First-principles data

Q: What does HSE06 give for Mo<sub>3</sub>P (I-42m, #121)?
A: The computed band gap E<sub>g</sub> is 0.0 eV.
Experimentally, Mo3P (I-42m) has a band gap of 0 eV (a metal, no gap).

Q: What does HSE06 give for V<sub>3</sub>Bi<sub>2</sub>K<sub>3</sub>O<sub>12</sub> (C2/c, #15)?
A: The computed band gap E<sub>g</sub> is 4.2 eV.

Q: What does r²SCAN give for NbTa<sub>16</sub>Al<sub>7</sub>O<sub>48</sub> (Fmmm, #69)?
A: The average volume per atom is 11 A^3/atom.

Task: estimate the r²SCAN result for AlCoFeTh (Pmma, #51).
Answer: maximum magnetic moment on an individual atom 2.75 μ_B, magnetization 0.59 T, spin polarization ratio at the Fermi energy (absolute value) 13 % and energy advantage of parallel spin alignment over the best alternative arrangement 12 meV per magnetic atom

Task: estimate the r²SCAN result for Sr2C3 (I-43d).
Answer: bulk elastic modulus 59 GPa

Q: What does r²SCAN give for LaBi2O4I (P4/mmm)?
A: The E<sub>form</sub> is -2.1 eV/atom.

Task: estimate the the study of a defect (r2SCAN, against HSE06's band edges) result for a H<sub>i</sub> center in TaAg<sub>3</sub>Te<sub>4</sub> (I-42m, #121).
Answer: ΔE<sub>f</sub> of the defect at midgap under optimal growth conditions for its formation 1.47 eV

Q: What does r²SCAN give for the (20-1) surface of GdIn6GaSe20 (P21)?
A: The IP is 5.6 eV.

Task: estimate the r²SCAN result for Zn<sub>2</sub>MnP<sub>2</sub> (P-3m1, #164).
Answer: net spin moment 0.0 μ_B/atom

Q: What does r2SCAN+rVV10 give for InMg<sub>6</sub>LiTe<sub>8</sub> (Imm2, #44)?
A: The average volume per atom is 33 A^3/atom.

Task: estimate the r2SCANh result for Ga<sub>6</sub>CdMg<sub>16</sub>PbAg<sub>8</sub>S<sub>32</sub> (P-42m, #111).
Answer: computed band gap in the presence of spin-orbit coupling 1.65 eV, mass density 3.47 g/cm³ and formation energy with respect to competing phases 36 meV per atom

Task: estimate the r2SCAN+rVV10 result for the (131) Nb<sub>3</sub>Si<sub>5</sub>As surface (C2, #5).
Answer: surface energy γ 2.0 J m⁻²

Q: What does r²SCAN give for the (102) Ni<sub>5</sub>Te<sub>3</sub> surface (Pmmn, #59) (treated as non-magnetic)?
A: The surface energy γ is 0.4 J m⁻².

Task: estimate the r²SCAN result for the (012) surface of Ti6AlSnO (Pmn21).
Answer: surface energy γ 1.9 J m⁻²

Task: estimate the r²SCAN result for Au<sub>3</sub>Pt<sub>2</sub>Ba (P6/mmm, #191).
Answer: E<sub>form</sub> -0.5 eV/atom

Q: What does r²SCAN give for MgSr<sub>20</sub>Ba<sub>6</sub>O<sub>26</sub> (I4mm, #107)?
A: The computed band gap E<sub>g</sub> is 1.0 eV.